Computed values

| compound | space group | case | functional | remark | result | measured |
|---|---|---|---|---|---|---|
| ordered Ga0.5Al0.5N | Pmc2_1 | -3% isotropic strain within the (001) plane | MACE-MPA-0 (machine-learned potential) | - | volume per atom 10.6 Å^3/atom | - |
| In3Al2P4Sb | R3m | - | vdW-DF2 | - | formation energy -0.34 eV/atom | - |
| rhombohedral sodium niobate | R3c | - | PET-OMAD-S (machine-learned potential) | - | volume per atom 12.0 Å^3/atom | volume 11.93 Å³/atom (84 K, diffraction) |
| ordered SrSe0.5Te0.5 | P4/mmm | - | r²SCAN | - | density ρ 4.591 g/cm3; average nearest-neighbor distance 3.256 Å; unit-cell parameter a 4.605 Å; cell length c 6.513 Å; average distance from the Sr site to its 6 nearest neighbors 3.256 Å | - |
| LuRhH6 | R-3m | - | revTPSS | doubtful: the result may have an error that comes from the set-up or the analysis | harmonic average of the effective mass of holes over crystal directions 0.212 m_0 | - |
| CdAlInS4 | I-4 | - | r²SCAN | - | formation energy -0.90 eV/atom | - |
| Hf2ZrSeTe5 | P3m1 | at 2 gigapascals | SCAN+rVV10 | - | volume per atom 27.8 Å^3/atom | - |
| NbVS5 | P2_1/m | - | HSE12 | - | computed VBM–CBM gap 0.87 eV | - |
| RbGaIn2Cl6 | R3 | on the lattice of RbScIn2Cl6 | GGA-PBEsol | - | average nearest-neighbor distance 2.602 Å; average distance from the Ga site to its 6 nearest neighbors 2.389 Å | - |
| Cd2SnHgS2Te2 | Cm | - | GGA-PBEsol | - | volume per atom 30.1 Å^3/atom | - |
| SrZrRh2 | P4/mmm | - | HSE | - | θ_D^el 279.6 K | - |
| BAl4As4Sb | Imm2 | - | GGA-PBEsol | doubtful | harmonic average of the effective mass of holes over crystal directions 0.354 m_0 | - |